Simulation summary

* rhombohedral MnAl3O6 (manganese aluminum oxide) in R3, rhombohedral: DFT (PBE) mass per unit volume 4.207 g cm⁻³, avg. NN distance rNN 1.890 angstrom, a-axis lattice constant 4.885 angstrom, c lattice constant 13.28 angstrom, average Mn-site bond length (6 nearest neighbors) 2.033 angstrom
* cubic FeCo intermetallic in Pm-3m, cubic: DFT (PBEsol) mass per unit volume 8.709 g cm⁻³, avg. NN distance rNN 2.422 angstrom, a-axis lattice constant 2.797 angstrom, average Co-site bond length (12 nearest neighbors) 2.547 angstrom; vs measured: density 8.2 g/cm³ (wairauite), a = 2.85 Å (B2, 298 K)
* InVC2 in R3m: DFT (PBEsol) mass per unit volume 5.782 g cm⁻³, avg. NN distance rNN 1.943 angstrom, a-axis lattice constant 3.404 angstrom, c lattice constant 16.30 angstrom, average In-site bond length (4 nearest neighbors) 2.194 angstrom
* tetragonal Pb2GeSn in P-4m2, tetragonal: r2SCAN meta-GGA mass per unit volume 7.134 g cm⁻³, avg. NN distance rNN 2.810 angstrom, a-axis lattice constant 4.633 angstrom, c lattice constant 6.568 angstrom, average Pb-site bond length (4 nearest neighbors) 2.841 angstrom
* cubic Pb2ZrSnO6 (lead zirconium tin oxide) in Fm-3m, cubic: r2SCAN meta-GGA mass per unit volume 8.579 g cm⁻³, avg. NN distance rNN 2.218 angstrom, a-axis lattice constant 8.231 angstrom, average Sn-site bond length (6 nearest neighbors) 2.041 angstrom
* TiHf2S3Se3 in P3m1: rev-vdW-DF2 mass per unit volume 6.085 g cm⁻³, avg. NN distance rNN 2.548 angstrom, a-axis lattice constant 3.610 angstrom, c lattice constant 17.84 angstrom, average Hf-site bond length (6 nearest neighbors) 2.595 angstrom
* hexagonal SnHgSe2 (tin mercury selenide) in P-6m2, hexagonal: r2SCAN+rVV10 mass per unit volume 5.700 g cm⁻³, avg. NN distance rNN 2.668 angstrom, a-axis lattice constant 4.223 angstrom, average Hg-site bond length (3 nearest neighbors) 2.540 angstrom
* trigonal Hf2VS6 (hafnium vanadium sulfide) in P-3m1, trigonal: PBE+D3(BJ) mass per unit volume 5.582 g cm⁻³, avg. NN distance rNN 2.480 angstrom, a-axis lattice constant 3.494 angstrom, c lattice constant 16.89 angstrom, average V-site bond length (6 nearest neighbors) 2.412 angstrom
* SmOCl in P4/nmm: DFT (PBEsol) mass per unit volume 6.503 g cm⁻³, avg. NN distance rNN 2.540 angstrom, a-axis lattice constant 3.921 angstrom, c lattice constant 6.704 angstrom, average Sm-site bond length (4 nearest neighbors) 2.285 angstrom; vs measured: a = 3.982, c = 6.721 Å (powder X-ray diffraction)
* hcp silver in P63/mmc, hexagonal: DFT (PBE) mass per unit volume 10.01 g cm⁻³, avg. NN distance rNN 2.932 angstrom, a-axis lattice constant 2.939 angstrom, c lattice constant 4.782 angstrom, average Ag-site bond length (12 nearest neighbors) 2.936 angstrom; vs measured: a = 2.93, c = 4.79 Å (diffraction); Ag (Fm-3m): density 10.5 g/cm³ (bulk)
* orthorhombic Zr3TiS8 (zirconium titanium sulfide) in Pmm2, orthorhombic: r2SCAN meta-GGA mass per unit volume 3.287 g cm⁻³, avg. NN distance rNN 2.438 angstrom, a-axis lattice constant 3.633 angstrom, unit-cell edge length b 10.01 angstrom, c lattice constant 8.033 angstrom, first-shell ⟨d⟩ at the S site 2.751 angstrom
* monoclinic AlSbP2Cl2 in P2/m, monoclinic: DFT (PBEsol) mass per unit volume 3.548 g cm⁻³, avg. NN distance rNN 2.374 angstrom, a-axis lattice constant 4.868 angstrom, unit-cell edge length b 3.916 angstrom, c lattice constant 7.062 angstrom, conventional unit-cell parameter β 101.8 deg
* hexagonal TiNbP2 (titanium niobium phosphide) in P-6m2, hexagonal, at 6 GPa: DFT (PBE) mass per unit volume 4.589 g cm⁻³, avg. NN distance rNN 2.411 angstrom, average Ti-site bond length (5 nearest neighbors) 2.418 angstrom
* trigonal CsTlHfF6 (cesium thallium hafnium fluoride) in P3m1, trigonal: DFT (PBEsol) mass per unit volume 6.373 g cm⁻³, avg. NN distance rNN 2.200 angstrom, a-axis lattice constant 6.226 angstrom, c lattice constant 4.888 angstrom, average Tl-site bond length (12 nearest neighbors) 3.160 angstrom
* monoclinic InGa2Al3P6 (indium gallium aluminum phosphide) in Pm, monoclinic: r2SCAN meta-GGA mass per unit volume 3.393 g cm⁻³, avg. NN distance rNN 2.375 angstrom, a-axis lattice constant 6.782 angstrom, unit-cell edge length b 3.917 angstrom, c lattice constant 9.601 angstrom, conventional unit-cell parameter β 90.01 deg
* monoclinic TiPtS4 (titanium platinum sulfide) in P2/m, monoclinic: PBE+D3(BJ) mass per unit volume 5.654 g cm⁻³, avg. NN distance rNN 2.406 angstrom, a-axis lattice constant 5.440 angstrom, unit-cell edge length b 3.480 angstrom, c lattice constant 5.762 angstrom, conventional unit-cell parameter β 91.83 deg